Ni2In3 in P-3m1, +2% biaxial strain in the (11-20) plane
functional: GGA-PBEsol
remark: doubtful
total energy per atom referenced to zero strain: 7.626 meV per atom

ZrSi<sub>2</sub>O<sub>6</sub> in P-31m, #162
functional: rigid-ion Morse (force field)
incompressibility: 283 GPa

Li<sub>2</sub>Na<sub>2</sub>HfTe<sub>4</sub> in C222, #21
functional: GGA-PBEsol
E<sub>f</sub>: -0.7 eV atom⁻¹

MoRu<sub>2</sub>Zn in Fm-3m, #225, at p = 10 GPa
functional: HSE
remark: without LO-TO splitting
top zone-centre optical mode: 264 cm-1

WVC<sub>2</sub> in P31m, #157
functional: r²SCAN
basal-plane ρ<sub>e</sub>-ph at room temperature: 37.71 μΩ·cm
e-ph resistivity at room temperature (I ∥ c): 78.28 μΩ·cm
λ<sub>ep</sub>: 0.589
conduction-electron mean free path at room temperature: 3.725 nm

HfTi<sub>2</sub>GeO<sub>8</sub> in Cmm2, #35
functional: GGA-PBEsol
E<sub>f</sub>: -2.8 eV atom⁻¹

SrMg<sub>6</sub>Ga<sub>2</sub> in P4/mmm, #123
functional: SCAN
D(E) averaged from about 0.4 eV below to about 0.4 eV above E<sub>F</sub>: 0.367 states/eV per atom

Nb2Co3Pd in C2
functional: GGA-PBEsol
crystallographic density D<sub>x</sub>: 9.774 g/cm³
mean NN distance: 2.589 Å
cell parameter a: 4.526 Å
unit-cell edge length b: 8.101 Å
unit-cell edge length c: 4.519 Å
β (conventional cell): 105.9 °

BeAg2TiS4 in I-42m
functional: r²SCAN
V/N: 20 A^3/atom

Ruddlesden-Popper Sr<sub>2</sub>MnO<sub>4</sub>, +1.2% biaxial strain parallel to (100)
functional: r²SCAN
remark: not the ground state
V/N: 13 A^3/atom
experimental value: unstrained Sr2MnO4 (I4/mmm): volume 12.80 Å³/atom (diffraction)

ordered Cs<sub>0.5</sub>K<sub>0.5</sub>BeBr<sub>3</sub> in Cm, #8, -1.5% biaxial strain parallel to (100)
functional: mBEEF
total energy per atom referenced to zero strain: 2.084 meV per atom
mean in-plane stress σ<sub>∥</sub> (positive = tensile): -0.592 GPa

ordered Mg<sub>0.75</sub>Zn<sub>0.25</sub>O in Pm-3m, #221, -1% biaxial strain parallel to (001)
functional: r²SCAN
calculated lowest direct bandgap: 4.391 eV